Calculated properties

compound	space group	system	theory	remark	highest zone-center phonon frequency [cm⁻¹]	experiment
tetragonal barium platinum germanide (BaPtGe$_3$)	I4mm, tetragonal	-	DFT-PBEsol	without LO-TO splitting	207	-
trigonal intermetallic BaScAu$_2$Ga$_2$	P-3m1, trigonal	-	DFT-HSE06	without LO-TO splitting	215	-
tetragonal Rb$_2$SF$_4$Br$_2$	I4/mmm, tetragonal	-	DFT-r2SCAN	without LO-TO splitting	484	-
orthorhombic gallium aluminum arsenide (GaAl$_2$As$_3$)	Immm, orthorhombic	-	DFT-HSE06	without LO-TO splitting	237	-
trigonal Ga$_4$B$_2$As$_3$Sb$_3$	P3m1, trigonal	-	DFT (LDA)	without LO-TO splitting	638	-
tetragonal ordered PbS$_{0.2}$Se$_{0.8}$	I4/mmm, tetragonal	-	MACE-MPA-0 (machine-learned potential)	without LO-TO splitting	210	-
akimotoite (MgSiO$_3$)	R-3, rhombohedral	+6.75% shear strain between [11-20] and [0001]	DFT-r2SCAN	without LO-TO splitting	836	unstrained MgSiO3 (R-3): highest zone-centre phonon = 802 cm⁻¹ (powder, 293 K, Raman spectroscopy)
tetragonal intermetallic ZrRhAg$_2$	I4/mmm, tetragonal	-	BEEF-vdW	without LO-TO splitting	190	-
Mg3Y6Cu2Ni	Cmmm	+1% biaxial strain in the (010) plane, other dimensions held	DFT-PBEsol	without LO-TO splitting	214	-
tetragonal ordered Mg$_{0.25}$Zn$_{0.75}$S	P-4m2, tetragonal	-	DFT-PBEsol	without LO-TO splitting	398	-
orthorhombic potassium rubidium silver oxide (KRbAg$_2$O$_4$)	Amm2, orthorhombic	at 5 GPa	DFT-r2SCAN	without LO-TO splitting	619	-
orthorhombic Zn$_2$PN$_3$	Cmc2$_1$, orthorhombic	-	DFT-PBEsol	without LO-TO splitting	972	-
rhombohedral intermetallic La$_2$Rh$_3$Pt	R-3m, rhombohedral	-	DFT-PBEsol	without LO-TO splitting	241	-
rhombohedral sodium strontium tin iodide (Na$_2$SrSnI$_6$)	R3, rhombohedral	-	DFT-r2SCAN	without LO-TO splitting	144	-
B4NAs3	Amm2	-	DFT-r2SCAN	without LO-TO splitting	854	-
LaYRu2Co2B4	C222	-0.75% uniaxial strain along [100]	DFT-PBEsol	without LO-TO splitting	725	-
RhPdAs	F-43m	-	DFT-PBEsol	without LO-TO splitting	225	-
LuHfTaO6	P42nm	-	DFT-r2SCAN	without LO-TO splitting	828	-
2H-SnS$_2$	-	-1.6% biaxial strain in the (10-10) plane	HSE06+D3	without LO-TO splitting	357	unstrained SnS2 (P-3m1): highest zone-centre phonon = 339 cm⁻¹ (single crystal, room-temperature far-infrared reflectivity)
tetragonal intermetallic Pd$_8$Al	I4/mmm, tetragonal	-	DFT-PBEsol	without LO-TO splitting	236	-
trigonal barium zirconium tin oxide (Ba$_3$ZrSn$_2$O$_9$)	P-3m1, trigonal	-	DFT-PBEsol	without LO-TO splitting	770	-
orthorhombic intermetallic HfRhNiCu	Pmmm, orthorhombic	-	DFT-r2SCAN	without LO-TO splitting	240	-
tetragonal magnesium silver tin telluride (MgAg$_2$SnTe$_4$)	I-4, tetragonal	-	DFT-r2SCAN	without LO-TO splitting	246	-
Mn3Si	P63/mmc	-	DFT-r2SCAN	not the ground state; doubtful; without LO-TO splitting	318	-